Computed values

1. W3ReSiN3 (P-3m1): r2SCAN calculated density 13.95 g/cm^3, signed distance to the hull of all other phases (positive above) 120 meV per atom, cohesive energy 6.79 eV atom⁻¹, density of states at the Fermi level 0.22 per eV per atom
2. Y2MnFeO6 (P31m): r²SCAN+U ΔE_f -2.95 eV atom⁻¹
3. ilmenite magnesium titanate: r²SCAN+rVV10 calculated density 3.93 g/cm^3, signed distance to the hull of all other phases (positive above) -29 meV per atom, cohesive energy 6.35 eV atom⁻¹; vs measured: density 3.85 g/cm³
4. Ag2NiO2 (C2/m): r2SCAN (remark: the magnetic order is undecided) maximum on-site magnetic moment 0.89 μ_B, spontaneous magnetization 0.00 T, magnitude of the spin polarization at the Fermi level 0.0 %, energy of the lowest non-ferromagnetic order relative to the ferromagnetic state -1 meV per magnetic atom
5. Li5CuO3 (Cmme): r2SCAN ΔE_f -1.73 eV atom⁻¹
6. EuTiNb2N4 (P-3m1): r²SCAN, from the elastic constants polycrystalline P-wave velocity V_P 7.62 km s⁻¹, polycrystalline shear wave velocity v_s 4.44 km s⁻¹, Debye temperature (T_D) derived from the elastic tensor 651 K
7. cesium germanium chloride (CsGeCl3) (P21/m): HSEsol ΔE_f -1.43 eV atom⁻¹
8. MgBeC (P4/nmm): r²SCAN+rVV10 calculated band gap E_g 0.89 eV
9. Cu2CoO3 (C2/m): r²SCAN+U ΔE_f -0.88 eV atom⁻¹
10. ZnBeVN3 (Cc): r²SCAN+rVV10 total magnetic moment per atom 0.00 μ_B/atom
11. SrCuN (I4/mmm): r2SCAN calculated density 4.99 g/cm^3, signed distance to the hull of all other phases (positive above) 10 meV per atom, cohesive energy 4.03 eV atom⁻¹, density of states at the Fermi level 0.07 per eV per atom
12. YFe4P12 (Im-3): r2SCAN ΔE_f -0.54 eV atom⁻¹
13. CoFeCl5 (C2/m): r²SCAN+U ΔE_f -1.04 eV atom⁻¹
14. TlPdBr3 (Pmma): r²SCAN+rVV10 calculated density 6.66 g/cm^3, cohesive energy 2.81 eV atom⁻¹
15. magnesium tin nitride (MgSnN2) (I41/amd): r2SCAN total magnetic moment per atom 0.00 μ_B/atom
16. Cu3MnFeS4 (I-42m): r2SCAN total magnetic moment per atom 0.47 μ_B/atom
17. Cu2CdHfTe4 (P-42m): r2SCAN total magnetic moment per atom 0.00 μ_B/atom
18. double perovskite Sr2AlSbO6: TASK calculated band gap E_g 3.92 eV
19. Hf2Nb2O9 (R-3m): PBE ΔE_f -2.95 eV atom⁻¹
20. LiTa2WAu2 (C2/m): r2SCAN total magnetic moment per atom 0.00 μ_B/atom
21. VTcCl6 (C2): HSE06+D3 total magnetic moment per atom 0.00 μ_B/atom
22. LiCo2FeS4 (C2): r2SCAN total magnetic moment per atom 0.00 μ_B/atom
23. ReCoAl2 (Fm-3m): r2SCAN maximum on-site magnetic moment 0.63 μ_B, spontaneous magnetization 0.17 T, magnitude of the spin polarization at the Fermi level 54 %, energy of the lowest non-ferromagnetic order relative to the ferromagnetic state 30 meV per magnetic atom
24. Sr2CoFeO6 (I4/mmm): r2SCAN total magnetic moment per atom 0.64 μ_B/atom; vs measured: SrFe0.5Co0.5O3 (alloy, Pm-3m): saturation moment per atom 0.6 μB
25. Ce3TaO4Cl6 (P63/m): r²SCAN+rVV10 mean atomic volume 19.9 Å³ per atom
26. LaRh2Al3 (Cmcm): r2SCAN ΔE_f -0.92 eV atom⁻¹
27. RbNaMn2As2 (P4/nmm): r2SCAN ΔE_f -0.66 eV atom⁻¹
28. Fe4Co9 (R-3m): PBE ΔE_f 0.06 eV atom⁻¹
29. Rb2PdTe (Cmcm): HSE06 total magnetic moment per atom 0.00 μ_B/atom
30. cesium hexachlororhenate (Cs2ReCl6) (Fm-3m): r²SCAN+rVV10, quasi-harmonic to first order r²SCAN orientation-averaged coefficient of linear thermal expansion at room temperature 40.2 ppm/K, r2SCAN-calculated mean Grüneisen constant at room temperature 1.39
31. K4Ge2Os2O11 (R-3m): r2SCAN ΔE_f -1.58 eV atom⁻¹
32. tetrasulfur dinitride (S4N2) (P42nm): r²SCAN+D4 mean atomic volume 19.8 Å³ per atom